First-principles data

* Ca$_{3}$N$_{3}$Nb [Cmcm, orthorhombic]: DD-r2SCANH calculated largest energy gap near the Fermi level 1.384 eV, calculated HOMO-LUMO gap 1.384 eV
* CoS$_{4}$Zr$_{2}$(010) slab [Cm, monoclinic], 3.6 Å thick: HSE12s (remark: doubtful: this k-mesh is coarse for a metal) EA 4.28 eV
* K$_{2}$S$_{3}$(100) slab [Cmc2$_{1}$, orthorhombic], 14.3 Å thick: r²SCAN ionisation energy 4.89 eV
* AgAuBr$_{4}$Cl$_{2}$Cs$_{2}$ [I4/mmm, tetragonal], selenium substitutional on chlorine, 1-in-8 replacement: HSE06 (remark: doubtful: it includes the strain energy of another functional's geometry) substitution energy 2.58 eV
* ordered Ge$_{2.5}$Si$_{4.5}$C [Pmm2, orthorhombic], neutral vacancy on the silicon sublattice (site 6 of 6), relative to the pure elements, supercell of 32 atoms: r2SCAN+SOC (remark: doubtful: it includes the strain energy of another functional's geometry) formation enthalpy 3.04 eV
* ordered Ge$_{0.5}$Si$_{0.5}$O$_{2}$ [Pmmm, orthorhombic], chlorine substitutional on oxygen (next to 3 Ge), 1-in-32 replacement: mBEEF (remark: doubtful: it includes the strain energy of another functional's geometry) substitution energy 7.71 eV
* In4P3Sb, (11-20) film, about 11 Å thick ({110} on the underlying cubic axes), with Bi for the outermost Sb: HSE12s EA 3.89 eV
* MnCoSb [Fm-3m], Ge substituting for Sb (site 1 of 2), 1 in 8: LDA electronic density of states near the Fermi level (within about 0.4 eV) 0.527 states/eV per atom, spin polarisation of the electronic states near the Fermi level 8.98 %, total spin magnetic moment of the cell 28.98 μ_B, maximum local spin moment 3.347 μ_B
* CoRh$_{2}$ [P-3m1, trigonal]: r2SCAN+rVV10 total magnetic moment per atom 0.76 μB/atom
* MoO$_{5}$V [P4/n, tetragonal]: PBEsol+U maximum local spin moment 0.983 μ_B; vs lab value: ordered moment 0.41 μB (for V, 2 K, neutron powder diffraction)
* Cu$_{3}$Ga$_{2}$Hf$_{2}$Ni [P3m1, trigonal]: HSE06 electronic density of states near the Fermi level (within about 0.2 eV) 0.299 states/eV per atom
* AlMn$_{5}$(100) slab [Cmmm, orthorhombic], 3.9 Å thick: HSE06 (remark: doubtful) work function φ 4.37 eV